First-principles data

compound & symmetry & functional & static dielectric constant & observed \\
\hline
monoclinic magnesium pyrovanadate & C2/m & r²SCAN & 40.6 & Mg2V2O7 (P-1): static permittivity 10.5 (polycrystal, microwave dielectric measurement) \\
LuTiNbO6 & R3 & r²SCAN & 19.3 & - \\
orthorhombic FeSiSe & Pmn2$_{1}$ & r²SCAN & 33.0 & - \\
monoclinic Cr$_{2}$ScKO$_{8}$ & C2/m & r²SCAN & 9.2 & - \\
monoclinic CaSrIBr$_{3}$ & P2$_{1}$ & r²SCAN & 8.7 & - \\
tetragonal TiZr$_{2}$GeO$_{8}$ & I$\bar{4}$ & r²SCAN & 22.6 & - \\
orthorhombic ThCuTlTe$_{3}$ & Cmcm & PBEsol & 22.8 & - \\
rhombohedral Na$_{3}$K$_{7}$Cl$_{10}$ & R$\bar{3}$m & r²SCAN & 5.2 & - \\